{"formula": "Mn2CuF6", "sg": "#2", "xc": "r2SCAN+U", "calculated minimum direct band gap [eV]": 1.13}
{"formula": "BaTl4Se3", "sg": "#140", "xc": "HSE06+D3", "calculated minimum direct band gap [eV]": 0.84, "ρ_calc [g cm⁻³]": 8.51}
{"formula": "silicon", "sg": "#88", "xc": "hybrid DFT (HSE06)", "calculated minimum direct band gap [eV]": 1.48, "experimental value": "Si (diamond structure, Fd-3m): smallest direct gap = 3.35 eV (at Gamma point)"}
{"formula": "AcAlTeO6", "sg": "#149", "xc": "hybrid DFT (HSE06)", "calculated minimum direct band gap [eV]": 5.57, "ρ_calc [g cm⁻³]": 6.54}
{"formula": "FeTl3Cl5", "sg": "#140", "xc": "r2SCAN+U", "calculated minimum direct band gap [eV]": 2.83}
{"formula": "CrFeF6", "sg": "#148", "xc": "hybrid DFT (HSE06)", "calculated minimum direct band gap [eV]": 3.92, "ρ_calc [g cm⁻³]": 3.56}
{"formula": "MgPbRb2F6", "sg": "#225", "xc": "hybrid DFT (HSE06)", "calculated minimum direct band gap [eV]": 6.72, "ρ_calc [g cm⁻³]": 4.93, "energy relative to the most stable decomposition products [meV per atom]": 15}
{"formula": "NiMnS2", "sg": "R-3m", "xc": "hybrid DFT (HSE06)", "calculated minimum direct band gap [eV]": 2.49, "ρ_calc [g cm⁻³]": 4.62}
{"formula": "CrO(OH)", "sg": "Pmn21", "xc": "hybrid DFT (HSE06)", "calculated minimum direct band gap [eV]": 4.57, "ρ_calc [g cm⁻³]": 4.54, "experimental value": "CrO(OH) (bracewellite, Pnma): density = 4.286 g/cm³ (calculated from X-ray cell)"}
{"formula": "TlCs3F4", "sg": "#139", "xc": "hybrid DFT (HSE06)", "calculated minimum direct band gap [eV]": 5.71}
{"formula": "LuI3", "sg": "P63/mmc", "xc": "HSE06+D3", "calculated minimum direct band gap [eV]": 2.55, "ρ_calc [g cm⁻³]": 5.28, "energy relative to the most stable decomposition products [meV per atom]": 140, "experimental value": "LuI3 (R-3): band gap = 4.2 eV, density = 5.68 g/cm³"}
{"formula": "Cd3La2O2Br8", "sg": "#164", "xc": "hybrid DFT (HSE06)", "calculated minimum direct band gap [eV]": 4.21}
{"formula": "AlBeLi2NaS4", "sg": "#5", "xc": "r2SCANh", "calculated minimum direct band gap [eV]": 5.04, "ρ_calc [g cm⁻³]": 1.95, "energy relative to the most stable decomposition products [meV per atom]": 50}
{"formula": "titanium dioxide", "sg": "#14", "xc": "hybrid DFT (HSE06)", "calculated minimum direct band gap [eV]": 3.92, "experimental value": "TiO2 (anatase, I41/amd): smallest direct gap = 3.5 eV"}
{"formula": "FeMnBaOSe2", "sg": "#11", "xc": "hybrid DFT (HSE06)", "calculated minimum direct band gap [eV]": 3.08}
{"formula": "CrGa2SbTe3", "sg": "#160", "xc": "r2SCAN+rVV10", "calculated minimum direct band gap [eV]": 0.63}
{"formula": "Bi3Mg4Cs", "sg": "#123", "xc": "hybrid DFT (HSE06)", "calculated minimum direct band gap [eV]": 1.27}
{"formula": "Te6Br2Cl2", "sg": "#2", "xc": "hybrid DFT (HSE06)", "calculated minimum direct band gap [eV]": 1.37}
{"formula": "ZrHfEu2O6", "sg": "#225", "xc": "DFT-PBE", "calculated minimum direct band gap [eV]": 0.29}
{"formula": "spinel Co2TiO4", "sg": "Fd-3m", "xc": "r2SCAN+U", "calculated minimum direct band gap [eV]": 2.44}
{"formula": "bismuth selenoiodide", "sg": "#129", "xc": "hybrid DFT (HSE06)", "calculated minimum direct band gap [eV]": 0.60, "experimental value": "BiSeI (Pnma): smallest direct gap = 1.39 eV (film, room-temperature photoluminescence peak)"}
{"formula": "TiScLi3S5", "sg": "#8", "xc": "hybrid DFT (HSE06)", "calculated minimum direct band gap [eV]": 1.41}
{"formula": "sodium selenate", "sg": "#227", "xc": "hybrid DFT (HSE06)", "calculated minimum direct band gap [eV]": 5.32}
{"formula": "cubic CsSnCl3", "sg": "Pm-3m", "xc": "DFT (r2SCAN)", "calculated minimum direct band gap [eV]": 0.99, "experimental value": "optical gap = 2.83 eV (at room temperature, by diffuse reflectance, on a powder)"}